DFT results

| compound | symmetry | case | experiment | theory | result |
|---|---|---|---|---|---|
| WP2 | C2/m | - | volume = 14.60 Å³/atom (diffraction) | DFT (r2SCAN) | cell volume per atom 14.7 Å3/atom |
| hexagonal Ba3Ca3As2P4 | #189 | - | - | hybrid DFT (HSE06) | computed largest eigenvalue gap in the neighborhood of the Fermi level 0.797 eV; computed highest occupied to lowest unoccupied eigenvalue gap 0.797 eV |
| tetragonal Ti12NiAl3 | #123 | neutral vacant Ti site (Va_{Ti}) (site 4 of 5), 32-atom cell, from the pure elements | - | DFT (r2SCAN) | energy of formation 1.70 eV |
| TiRuRhAl | F-43m | (110) surface, 8.5 Å film | - | WC | E_vac − E_F 4.55 eV |
| MgCdSSe | Pm | (010) surface, 18.7 Å film | - | DFT (LDA) | electron affinity (EA) 4.44 eV |
| orthorhombic HfSnS4 | #26 | - | - | rVV10 | lowest zone-center optical phonon frequency (negative if imaginary) 21.87 1/cm |
| tetragonal CsCo2P2 | #139 | (100)-oriented surface, 3.6 Å film | - | DFT (r2SCAN) | surface formation energy 1.11 J m⁻² |
| DyCuAs2 | P4/nmm | (100) surface, 3.9 Å film | - | DFT (PBEsol) | ⟨d_NN⟩ 2.540 Å; film thickness measured between the outermost atomic centers 3.409 Å; minimum distance between any two atoms 2.380 Å |
| orthorhombic Ta3Al | #63 | (010)-oriented surface, 4.7 Å film | - | EAM (force field) | surface formation energy 1.60 J m⁻² |
| orthorhombic Cd3Se2Te | #43 | (010)-oriented surface, 19.8 Å film | - | DFT (r2SCAN) | electron affinity (EA) 4.43 eV |
| orthorhombic Sc6NiZn5 | #65 | (010)-oriented surface, 13.9 Å film | - | hybrid DFT (HSE06) | density of electronic states g(E) within roughly 0.2 eV on either side of the Fermi level 0.485 states/eV per atom |
| rhombohedral SrBi2ZrO6 | #146 | neutral vacant Sr site (Va_{Sr}), 40-atom cell, from the pure elements | - | DFT (PBEsol) | energy of formation 6.26 eV |